Calculated properties

NbTi6Mo (space group P4/mmm)
functional: PBEsol
atomic volume: 16 A^3/atom

Y2Sc2Ge2N (space group I4/mmm)
functional: r2SCAN
atomic volume: 20 A^3/atom

D019 Co3Mo (space group P6_3/mmc)
functional: TPSS
atomic volume: 11 A^3/atom
experiment: volume 11.69 Å³/atom (diffraction)

HfZrN2 (space group C2/m), +1% biaxial strain parallel to (001)
functional: PET-OMAD-S (machine-learned potential)
atomic volume: 12 A^3/atom

PtSn4 (space group Ccce), +1% uniaxial strain along [100]
functional: r2SCAN
atomic volume: 24 A^3/atom
experiment: unstrained PtSn4 (Ccce): volume 23.39 Å³/atom (diffraction)

Zr2Mn6B (space group Fm-3m)
functional: SevenNet-0 (machine-learned potential)
atomic volume: 13 A^3/atom

BaMgYTaO6 (space group F-43m)
functional: MACE-MPA-0 (machine-learned potential)
atomic volume: 13 A^3/atom

Si2HCl5 (space group P2_1/c), under an applied pressure of 1 GPa
functional: rVV10
atomic volume: 23 A^3/atom

Pb3P2Se6 (space group P-3), uniaxially strained by +2% along [1-100]
functional: r2SCAN
atomic volume: 29 A^3/atom

β-Cr2N (space group P-31m), uniaxially strained by +2% along [1-100]
functional: r2SCAN-L
atomic volume: 10 A^3/atom
experiment: unstrained Cr2N (P-31m): volume 9.97 Å³/atom (diffraction)

MoCr2C (space group Cmcm), -0.75% uniaxial strain along [100]
functional: r2SCAN
atomic volume: 10 A^3/atom

CaTiSiGeO7 (space group P1)
functional: rigid-ion Morse (force field)
atomic volume: 12 A^3/atom

HfCoGa5 (space group P4/mmm)
functional: BEEF-vdW
atomic volume: 16 A^3/atom

Zr2WTiTe8 (space group C2/m)
functional: rev-vdW-DF2
atomic volume: 27 A^3/atom

Cr3Ir (space group Pm-3n), -1.5% biaxial strain in the (001) plane
functional: r2SCAN
atomic volume: 12 A^3/atom
experiment: unstrained Cr3Ir (Pm-3n): volume 12.71 Å³/atom (diffraction)

NbWRuNi5 (space group Pmm2)
functional: MACE-MPA-0 (machine-learned potential)
atomic volume: 13 A^3/atom

LaLuO3 (space group P3m1)
functional: PET-OMAD-S (machine-learned potential)
remark: doubtful: it relaxed to a cell whose proportions differ from the given one's by over 8%
atomic volume: 14 A^3/atom

MnCoPd2Ni8 (space group P-1), +1.6% biaxial strain in the (001) plane
functional: PBEsol
atomic volume: 12 A^3/atom

Sr2PtPdPb4 (space group Amm2)
functional: PBEsol
atomic volume: 26 A^3/atom

Y2Pt4ZnAl3 (space group P-4m2)
functional: SevenNet-0 (machine-learned potential)
atomic volume: 19 A^3/atom

hcp Cu
functional: HSE06
atomic volume: 12 A^3/atom
experiment: Cu (Fm-3m): volume 11.81 Å³/atom (diffraction)

HfZrO2Se2 (space group Pmm2), under an applied pressure of 2 GPa
functional: MACE-MPA-0 (machine-learned potential)
atomic volume: 20 A^3/atom

L12 Pt3In (space group Pm-3m), +1.6% uniaxial strain along [110]
functional: r2SCAN
atomic volume: 16 A^3/atom
experiment: unstrained Pt3In (Pm-3m): volume 15.86 Å³/atom (diffraction)

wurtzite ZnTe (space group P63mc)
functional: Stillinger-Weber (force field)
atomic volume: 28 A^3/atom
experiment: volume 27.59 Å³/atom (diffraction)

Ga5Al2P4Sb3 (space group R3m)
functional: r2SCAN
atomic volume: 24 A^3/atom

PdPt3Se8 (space group R-3)
functional: r2SCAN
atomic volume: 20 A^3/atom

Sr8Ir4CoPt3 (space group R3m)
functional: PBEsol
atomic volume: 32 A^3/atom

BaCa3Rh6Cu2 (space group R3m)
functional: MACE-MPA-0 (machine-learned potential)
atomic volume: 19 A^3/atom

MnGa2Al6 (space group P-62m)
functional: r2SCAN
atomic volume: 15 A^3/atom

WTa5Ag2 (space group P-4m2)
functional: r2SCAN
atomic volume: 17 A^3/atom

Hg3ZnTe4 (space group Fmm2)
functional: PBEsol
atomic volume: 33 A^3/atom

MgCdZnHgSe4 (space group Pmm2)
functional: PBEsol+D3(BJ)
atomic volume: 25 A^3/atom